Formula, Symmetry, Case, Theory, Volume [Å^3/atom], measured
TiBiFe2O6, R3, +2% biaxial strain in the (0001) plane, PBEsol, 11.4, -
Ga6P5As, #8, -, GFN1-xTB (tight binding), 23.8, -
Ga3AlP2As2, Cm, -, PBEsol, 21.4, -
MnP-type PdGe, Pnma, -, PBEsol, 15.8, volume = 15.75 Å³/atom (diffraction)
ordered SnS0.5Se0.5, #38, -, LDA, 23.9, -
ordered Ge0.75Si0.25, #156, -, PBEsol, 22.1, -
NaCl-type GaAs, -, -, CHGNet 0.3.0 (machine-learned potential), 20.1, GaAs (F-43m): volume = 22.59 Å³/atom (diffraction)
VTaTi2S8, #35, +1% (100) biaxial strain, PBEsol, 19.0, -